Simulation summary

[HSE06] TiSiC2 (P3m1), +1% uniaxial strain along [0001]: calculated band gap = 1.73 eV
[r2SCAN] L12 In₃Y, external pressure of 2 GPa: calculated band gap = 0.00 eV [observed: In3Y (Pm-3m) at ambient pressure: band gap = 0 eV (a metal, no gap)]
[B3LYP] hexagonal lithium phosphide (P6₃/mmc): calculated band gap = 2.11 eV
[HSE06] zinc telluride (ZnTe), biaxially strained by +1.5% in the (001) plane: calculated band gap = 2.13 eV [observed: unstrained ZnTe (F-43m): band gap = 2.26 eV (298 K)]
[GFN1-xTB (tight binding)] w-boron arsenide: calculated band gap = 2.00 eV [observed: BAs (cubic (zinc blende), F-43m): band gap = 1.82 eV (single crystal, 300 K, UV-visible absorption)]
[r2SCAN] nickeline (nickel arsenide) (P6₃/mmc), external pressure of 8 GPa: calculated band gap = 0.00 eV [observed: NiAs (niccolite, P63/mmc) at ambient pressure: band gap = 0 eV (metallic, no gap)]
[PBEsol] NiAs-type IrSn (P63/mmc), +0.8% biaxial strain in the (0001) plane: calculated band gap = 0.00 eV
[PBEsol] Pt₃Zr (P6₃/mmc): calculated band gap = 0.00 eV
[mBJ] ZnAlInSe4 (I-4): calculated band gap = 2.45 eV
[B3LYP] B₂NAs (P4̄m2), external pressure of 6 GPa: calculated band gap = 1.53 eV
[GW (G₀W₀@PBE)] NaNCO (R3m): calculated band gap = 7.69 eV
[WC] In2NP (P-4m2): calculated band gap = 0.00 eV